DFT results

We ran CAM-B3LYP on monoclinic ruthenium tetroxide (RuO4) (C2/c) and found that its computed bandgap is 6.90 eV.

We ran DFT (r2SCAN) on NaDyO2 (R-3m) and found that its magnetization M is 1.25 μB/atom.

When LaMnGe (P4/nmm) (+2% uniaxial strain along [001]) is calculated with DFT-LDA, the atomic volume is 19.8 Å³ per atom.

We ran rev-vdW-DF2 on orthorhombic phosphorus trifluoride (PF3) (Ama2) (under 8 GPa) and found that its atomic volume is 12.2 Å³ per atom.

When monoclinic Bi4MgSrO8 (Cm) is calculated with HSE06+D3, the atomic volume is 17.1 Å³ per atom.

When monoclinic Mo5Nb2 (C2/m) is calculated with r²SCAN+rVV10, the DOS near E_F (about ±0.2 eV) is 0.509 states/eV per atom.

When monoclinic SnNbHfS6 (Cm) is calculated with TM, the DOS near E_F (about ±0.2 eV) is 0.299 states/eV per atom.

When tetragonal CuUAs2 (P4/nmm) ((001)-plane biaxial strain: +1%) is calculated with DFT (r2SCAN), the magnetization M is 0.61 μB/atom. In the lab, unstrained CuUAs2 (P4/nmm) shows a saturation moment per atom of 0.3175 μB (single crystal, magnetisation).

When tetragonal PbIrBa (P4/nmm) is calculated with DFT (PBEsol), the atomic volume is 28.4 Å³ per atom.

When orthorhombic Ru3Nb2Ta3 (Cmmm) is calculated with r²SCAN-L, the DOS near E_F (about ±0.2 eV) is 0.695 states/eV per atom.

We ran DFT (r2SCAN) on cubic TaCa6SO7 (F-43m) and found that its theoretical density is 4.006 g cm⁻³, its mean nearest-neighbor separation is 2.218 Å, its cell parameter a is 9.787 Å and its average distance from the Ta site to its 6 nearest neighbors is 2.053 Å.

We ran vdW-DF3-opt2 on tetragonal LiIr4Ca2Si3 (P-4m2) (remark: doubtful: it includes the strain energy of another functional's geometry) and found that its formation energy from the elements is -0.79 eV/atom.